Calculations on the Ta-Pd compound Ta$_2$Pd in #140 with r²SCAN+rVV10 yield a calculated band gap of 0.00 eV.

Calculations on thallium palladium fluoride (TlPdF$_3$) in #221 with r2SCAN yield a V/N of 15.6 Å³ per atom.

With DD-r²SCANH, we obtain for Al3GaGeO8 in Cm a calculated band gap of 7.38 eV.

Calculations on CaLaZnSbO$_6$ in #8 with r2SCAN yield a K$_0$ of 151 GPa.

Calculations on ScAlN2 in Pmmm with r2SCAN yield a polycrystalline shear modulus in the Voigt-Reuss-Hill approximation of 174.8 GPa, a VRH Young's modulus of 420.9 GPa, an isotropic Poisson ratio (VRH) of 0.204, a longitudinal acoustic velocity (polycrystalline average) of 10.59 km s⁻¹ and a S-wave velocity of the polycrystalline material of 6.460 km s⁻¹.

Calculations on InPO$_2$ in #166 with HSE06 yield a K$_0$ of 142 GPa.

Calculations on cesium gallium telluride (CsGaTe$_2$) in #15 (on the lattice of CsGaSe2) with HSE06 yield a calculated band gap of 1.91 eV.

When Ni2P (P-62m) at ambient pressure is measured, the volume is 11.17 Å³/atom (diffraction). Calculations on dinickel phosphide in #140 (at 8 GPa) with PBEsol yield a V/N of 10.6 Å³ per atom.

Calculations on LiZrRhGe in F-43m with PET-OMAD-S (machine-learned potential) yield a polycrystalline shear modulus in the Voigt-Reuss-Hill approximation of 55.81 GPa, a VRH Young's modulus of 147.8 GPa, an elastic tensor component C$_{11}$ of 179.8 GPa, an elastic tensor component C$_{12}$ of 120.6 GPa, an elastic tensor component C$_{44}$ of 85.26 GPa and an isotropic Poisson ratio (VRH) of 0.324.

With PET-OMat-S (machine-learned potential), we obtain for HgIn$_4$As$_4$Se in #160 an E$_{form}$ of -0.23 eV/atom.

With optPBE-vdW, we obtain for manganese molybdenum nitride (MnMoN$_2$) in #194 (remark: not the ground state) a V/N of 10.3 Å³ per atom.

Calculations on PbCdSTe in R3m with BEEF-vdW yield a V/N of 36.0 Å³ per atom.

With r²SCAN+SOC, we obtain for ZrWGeSi$_3$ in #99 an E$_{form}$ of -0.22 eV/atom.

With r2SCAN, we obtain for Sb3Se2 in R-3m (remark: without LO-TO splitting) a top zone-centre optical mode of 184 cm⁻¹.

With r2SCAN, we obtain for BiInK2I6 in R-3 a directional harmonic mean hole mass ⟨1/m$_h$*⟩⁻¹ of 0.217 m₀.

Calculations on LuScIn in P4/nmm with r2SCAN yield a phonon resistivity ρ$_{ph}$ perpendicular to c at T = 300 K of 86.89 uOhm cm, a phonon-limited electrical resistivity ρ$_c$ at 300 K of 172.3 uOhm cm, a λ of 0.633 and an electron mean free path at 300 K of 2.713 nm.